Calculated properties

LiAs<sub>3</sub>O<sub>8</sub> (space group C2/m), ε<sub>biax</sub> = -1.5% in the (001) plane
functional: evGW@r2SCAN
theoretical band gap: 5.15 eV

C<sub>15</sub>H<sub>30</sub>InN<sub>3</sub>O<sub>3</sub>S<sub>3</sub> (space group P-1), 1.5 GPa
functional: PET-MAD-S 1.6+D3(BJ) (machine-learned potential)
volume: 8.8 Å³ per atom

RbAlP (space group C2/m)
functional: MN12-SX
theoretical smallest direct gap: 1.698 eV

Rb2AlGaS4 (space group C2)
functional: LDA
volume: 29.6 Å³ per atom

Pb<sub>2</sub>HfO<sub>4</sub> (space group I4/mmm), 15 GPa
functional: HSE06
theoretical smallest direct gap: 2.695 eV

Tl<sub>2</sub>SnCl<sub>6</sub> (space group Fm-3m), ε<sub>biax</sub> = +1.5% in the (001) plane
functional: WC
remark: doubtful
hole mass (harmonic mean over directions): 1.453 m_e

CoSnAl<sub>2</sub> (space group Cmcm), in the CoGaAl<sub>2</sub> lattice
functional: MACE-MPA-0 (machine-learned potential)
shear modulus (Hill average): 71.65 GPa
Young's modulus (Hill average): 191.6 GPa
Poisson's ratio (Hill average): 0.337
longitudinal speed of sound in a polycrystal: 6.533 km/s
transverse speed of sound in a polycrystal: 3.240 km/s
elastic Debye temperature: 448.3 K

TiFe<sub>3</sub>Al<sub>2</sub> (space group P4/mmm)
functional: PBEsol
orbital moment of the most magnetic element: 0.032 μB
Poisson's ratio (Hill average): 0.266
longitudinal speed of sound in a polycrystal: 7.303 km/s
transverse speed of sound in a polycrystal: 4.126 km/s
elastic Debye temperature: 599.7 K

Nb<sub>7</sub>Pt (space group I4/mmm)
functional: MACE-MPA-0 (machine-learned potential)
formation energy: -0.19 eV per atom

CuPo (space group F-43m)
functional: PBEsol+SOC
volume: 27.3 Å³ per atom

Li<sub>8</sub>Ag (space group I4/mmm)
functional: SCAN
density of states within about 0.2 eV of the Fermi level: 0.431 states/eV per atom

W<sub>2</sub>SnS<sub>5</sub>Te (space group Cm)
functional: rev-vdW-DF2
theoretical smallest direct gap: 0.567 eV

Y<sub>4</sub>Ta<sub>3</sub>NbO<sub>16</sub> (space group C2)
functional: MACE-MPA-0 (machine-learned potential)
volume: 12.7 Å³ per atom

W<sub>5</sub>Te<sub>8</sub> (space group C2/m), in the Cr<sub>5</sub>Te<sub>8</sub> lattice
functional: r2SCAN
density of states within about 0.4 eV of the Fermi level: 0.618 states/eV per atom

Hg<sub>2</sub>ZnSb<sub>2</sub> (space group P3m1), ε<sub>biax</sub> = +0.5% in the (0001) plane
functional: LAK
theoretical band gap: 0.00 eV

KSnAs (space group P6<sub>3</sub>mc), ε<sub>biax</sub> = +2% in the (10-10) plane
functional: HSE06@PBE
theoretical band gap: 0.64 eV
observed: unstrained KSnAs (P63mc): optical gap = 0.65 eV (from a Tauc plot for an indirect gap, at an unstated temperature, by diffuse reflectance)

LiH<sub>2</sub>I (space group P2<sub>1</sub>/m)
functional: HSE06+D3(BJ)
remark: doubtful: the k-points may have missed a band edge, or a crossing of bands
theoretical smallest direct gap: 5.878 eV

AgPd<sub>2</sub>Sn<sub>4</sub> (space group R-3m)
functional: PET-OMat-S (machine-learned potential)
elastic constant C44: 21.22 GPa
Poisson's ratio (Hill average): 0.388
longitudinal speed of sound in a polycrystal: 3.379 km/s
transverse speed of sound in a polycrystal: 1.447 km/s
elastic Debye temperature: 171.5 K

Ni<sub>3</sub>CoPt<sub>4</sub> (space group C2/m)
functional: r2SCAN
density of states within about 0.2 eV of the Fermi level: 0.868 states/eV per atom
spin polarisation near the Fermi level: -58.94 %
largest spin moment on one atom: 2.166 μB

BaAg<sub>2</sub> (space group Cmmm)
functional: HSEsol
density of states within about 0.4 eV of the Fermi level: 0.358 states/eV per atom

Pb5S2SeTe2 (space group I4mm), +3% biaxial strain in the (110) plane
functional: MACE-MPA-0 (machine-learned potential)
energy relative to the unstrained cell: 11.57 meV/atom
mean in-plane stress, positive in tension: 1.796 GPa

Sc<sub>2</sub>CrPd<sub>9</sub> (space group P4/mmm)
functional: AM05
density of states within about 0.4 eV of the Fermi level: 0.833 states/eV per atom
spin polarisation near the Fermi level: 25.90 %
largest spin moment on one atom: 2.912 μB

Mg<sub>2</sub>Pt<sub>9</sub>Ir (space group P4/mmm)
functional: r2SCAN
density of states within about 0.4 eV of the Fermi level: 0.829 states/eV per atom
spin polarisation near the Fermi level: 0.04 %
shear modulus (Hill average): 91.63 GPa
Young's modulus (Hill average): 242.7 GPa
elastic constant C11: 322.6 GPa
elastic constant C12: 188.1 GPa

W<sub>4</sub>Mo<sub>3</sub> (space group I4/mmm), +2% [110] uniaxial strain
functional: EAM (force field)
energy relative to the unstrained cell: 7.072 meV/atom
uniaxial stress, positive in tension: 7.170 GPa

LuOBiS<sub>2</sub> (space group P4/nmm)
functional: HSE06+D3(BJ)
theoretical band gap: 1.16 eV

Co2Al3Ni3 (space group Pm), on the lattice of Co2Pd3Ni3
functional: PBEsol
density of states within about 0.2 eV of the Fermi level: 0.950 states/eV per atom
spin polarisation near the Fermi level: -42.19 %
largest spin moment on one atom: 1.008 μB

GaSb<sub>2</sub>Se (space group R3m)
functional: HSE06
remark: doubtful: it includes the strain energy of another functional's geometry
formation energy: -0.15 eV per atom

In<sub>5</sub>P<sub>4</sub>As (space group R-3m)
functional: TM
remark: doubtful: it includes the strain energy of another functional's geometry
formation energy: -0.05 eV per atom

InAl<sub>5</sub>P<sub>3</sub>Sb<sub>3</sub> (space group P3m1)
functional: mBEEF
volume: 25.4 Å³ per atom

AlB2-type VB<sub>2</sub> (space group P6/mmm)
functional: HSE06
formation energy: -0.81 eV per atom
observed: formation enthalpy = -48.7 kcal/mol (298 K)

BeCd<sub>5</sub>O<sub>6</sub> (space group P3m1)
functional: r2SCAN
theoretical band gap: 0.38 eV

SrLa<sub>2</sub>RuO<sub>6</sub> (space group R-3)
functional: SevenNet-l3i5 (machine-learned potential)
shear modulus (Hill average): 31.97 GPa
Young's modulus (Hill average): 84.71 GPa
elastic constant C11: 171.8 GPa
elastic constant C12: 75.55 GPa
elastic constant C13: 39.59 GPa
elastic constant C33: 106.8 GPa